[SevenNet-0 (machine-learned potential)] VTaFe4 (space group F-43m): atomic volume = 12 Å³/atom
[HISS] Na2TiN2 (space group P-3m1): atomic volume = 15 Å³/atom
[HSE] chalcopyrite cadmium silicon arsenide (space group I-42d), -1% uniaxial strain along [001]: atomic volume = 24 Å³/atom
[PET-OMat-S+D3(BJ) (machine-learned potential)] perfluoronaphthalene (C10F8): atomic volume = 13 Å³/atom [measured: volume = 11.76 Å³/atom (100 K, diffraction)]
[vdW-DF2] Al4InP2Sb3 (space group Imm2): atomic volume = 29 Å³/atom
[PET-OMat-S (machine-learned potential)] Sc4Rh8Zn2InGa (space group I4/mmm): atomic volume = 16 Å³/atom
[r²SCAN] cubic perovskite BaNbO3 (space group Pm-3m), -2% biaxial strain in the (110) plane: atomic volume = 13 Å³/atom [measured: unstrained BaNbO3 (Pm-3m): volume = 13.18 Å³/atom (diffraction)]
[GGA-PBEsol] Cu4Cd2Ge2SeSTe6 (space group Cm), -1.5% biaxial strain in the (001) plane: atomic volume = 26 Å³/atom
[rev-vdW-DF2] PdO2F5 (space group P1), +1.2% uniaxial strain along [001]: atomic volume = 13 Å³/atom
[MS1] MgLa3Ru (space group Pm-3m), +0.5% biaxial strain in the (001) plane: atomic volume = 34 Å³/atom
[MACE-MPA-0 (machine-learned potential)] Ti2NbHfSi4 (space group Pmmm): atomic volume = 16 Å³/atom
[GGA-PBEsol] NiCo3Si8 (space group Cmmm), -2.4% biaxial strain in the (001) plane: atomic volume = 12 Å³/atom
[GGA-PBEsol] Yb2AgAuIn4 (space group Amm2), +3% uniaxial strain along [010]: atomic volume = 23 Å³/atom
[LDA] TaPt5 (space group C2/m): atomic volume = 15 Å³/atom
[PET-MAD-S 1.6 (machine-learned potential)] Si5GeC4 (space group Imm2), -1% uniaxial strain along [100]: atomic volume = 12 Å³/atom
[SevenNet-l3i5 (machine-learned potential)] Co2Ag3 (space group R-3m): atomic volume = 15 Å³/atom
[r²SCAN] BaSrTi2O6 (BST50) (space group P4/mmm), -0.8% biaxial strain in the (001) plane: atomic volume = 12 Å³/atom
[HSE] Ti3Pd4 (space group I4/mmm): atomic volume = 15 Å³/atom
[HSE] AgIn2F7 (space group R-3m), -1.5% uniaxial strain along [0001]: atomic volume = 13 Å³/atom
[PET-OMAD-S (machine-learned potential)] IrPt2Al4 (space group C2/m): atomic volume = 15 Å³/atom
[HISS] VNi2Al (space group P4/mmm), +1% biaxial strain in the (001) plane: atomic volume = 12 Å³/atom
[SevenNet-l3i5 (machine-learned potential)] IrNi5 (space group P-62m), at 4 GPa: atomic volume = 11 Å³/atom
[SevenNet-0 (machine-learned potential)] powellite (calcium molybdate), +0.8% biaxial strain in the (100) plane: atomic volume = 14 Å³/atom [measured: unstrained CaMoO4 (I41/a): volume = 12.98 Å³/atom (diffraction)]
[SevenNet-0 (machine-learned potential)] SrCaMg4Al4N8 (space group P1): atomic volume = 12 Å³/atom
[HSE] Mg2Pb3S3Se2 (space group Imm2): atomic volume = 24 Å³/atom
[MACE-MPA-0 (machine-learned potential)] NpOSe (space group P4/nmm), +1.6% uniaxial strain along [100]: atomic volume = 18 Å³/atom [measured: unstrained NpOSe (P4/nmm): volume = 17.31 Å³/atom (100 K, diffraction)]
[rev-vdW-DF2] C6N4 (TCNE) (space group P2_1/c): atomic volume = 15 Å³/atom
[r²SCAN] MgLa2SiO6 (space group R-3): atomic volume = 11 Å³/atom
[r²SCAN] Y2ZrN3 (space group P-3m1): atomic volume = 14 Å³/atom
[SG4] Sn5STe4 (space group Imm2): atomic volume = 30 Å³/atom
[r2SCAN+SOC] Nb7Ru (space group Im-3m), +1.5% uniaxial strain along [001]: atomic volume = 17 Å³/atom
[r2SCAN+D3(BJ)] C5H3Cl2HgI2Bi (space group C2/c): atomic volume = 22 Å³/atom